Calculated properties

Q: What does PBE0 give for CdSe (P42/mnm) (+1.5% biaxial strain in the (100) plane)?
A: The calculated direct band gap is 2.048 eV.
As measured, unstrained CdSe (hexagonal, P63mc) has a band gap of 1.74 eV.

Q: What does RPA@PBEsol give for Heusler MnPd2Sn (remark: doubtful: it includes the strain energy of another functional's geometry)?
A: The ΔHf is -0.58 eV/atom.

Task: estimate the LAK result for MgHg2Te3 (#164).
Answer: calculated band gap 0.00 eV

Q: What does r2SCAN give for Nb7Ge (#139)?
A: The calculated band gap is 0.00 eV.

Q: What does PBEsol give for BaLaNiPO6 (Cm)?
A: The ρ is 6.923 g/cm^3, the average nearest-neighbor distance is 1.939 Å, the a-axis lattice constant is 9.322 Å, the cell length b is 5.387 Å, the lattice constant c is 5.410 Å and the angle β between the conventional lattice vectors a and c is 125.4 °.

Task: estimate the GFN1-xTB (tight binding) result for Ga4NP2As (#8) (+1.5% uniaxial strain along [001]).
Answer: E_strained − E_unstrained 1.401 meV per atom and σ_uniaxial (tensile > 0) 1.477 GPa

Q: What does HISS give for C2N2O6S2 (#15) (at 1.5 GPa)?
A: The calculated direct band gap is 6.076 eV.

Task: estimate the HSE06 result for SrSc2S3O (#36) (+0.75% biaxial strain in the (001) plane).
Answer: longest Sr–neighbour distance in the first coordination sphere 3.169 Å and εzz (z normal to the (001) plane) -0.460 %

Q: What does HLE16 give for PtSeBr (C2/m) (remark: doubtful)?
A: The directionally averaged hole effective mass (harmonic mean) is 1.374 m_0.

Task: estimate the PBEsol result for BaCoBi2 (Cmcm) (spins ferromagnetic).
Answer: N(E) within ~0.4 eV of EF 0.769 states/eV per atom, spin polarisation near the Fermi level -14.51 % and largest atomic spin magnetic moment 0.352 μB

Q: What does HSEsol give for RuGe (#191) (on the lattice of FeGe)?
A: The calculated band gap is 0.00 eV.
As measured, unstrained RuGe (B20 cubic, P213) has a band gap of 0.15 eV (ceramic, electrical resistivity).

Task: estimate the HSE06 result for Mg2LaTaO6 (#148) (+3% uniaxial strain along [11-20]) (remark: doubtful).
Answer: directionally averaged hole effective mass (harmonic mean) 2.477 m_0

Q: What does LDA give for VS2 (P63/mmc)?
A: The N(E) within ~0.4 eV of EF is 0.678 states/eV per atom.

Task: estimate the LDA result for MnPdGa2 (P4/mmm) (remark: not the ground state; doubtful: it includes the strain energy of another functional's geometry).
Answer: ΔHf -0.33 eV/atom

Task: estimate the r2SCAN result for Fe3CoPt4 (#12).
Answer: net magnetic moment μ 1.61 Bohr magnetons per atom

Q: What does LDA give for Ni9AuBi2 (#123)?
A: The net magnetic moment μ is 0.00 Bohr magnetons per atom.

Q: What does WC give for Mg2HgSnSe4 (#25)?
A: The N(E) within ~0.2 eV of EF is 0.157 states/eV per atom.

Task: estimate the r2SCAN result for Ga2Sc3N5 (C2/m) (+1% biaxial strain in the (010) plane).
Answer: average volume per atom 10.9 Å3/atom

Task: estimate the HISS result for Co5In2Ni (#160) (+2% biaxial strain in the (10-10) plane) (remark: doubtful: the cells may be in different spin or electronic states, so their differences needn't come from the stated change).
Answer: net magnetic moment μ 1.31 Bohr magnetons per atom

Q: What does r²SCAN+D3(BJ)-ATM give for CCl3F3Si (#12) (+0.8% uniaxial strain along [100]) (remark: doubtful)?
A: The electron effective mass is 2.13 m_0.

Q: What does evGW0@r²SCAN give for CuCdAlSe3 (#8)?
A: The calculated direct band gap is 1.017 eV.

Q: What does PET-OMAD-S (machine-learned potential) give for Cd3Zn5Se4Te4 (R3m)?
A: The average volume per atom is 27.3 Å3/atom.

Q: What does rVV10 give for VBSe (#166)?
A: The N(E) within ~0.2 eV of EF is 0.365 states/eV per atom.

Task: estimate the MS1 result for Mg4In3Ge (#123).
Answer: average volume per atom 21.7 Å3/atom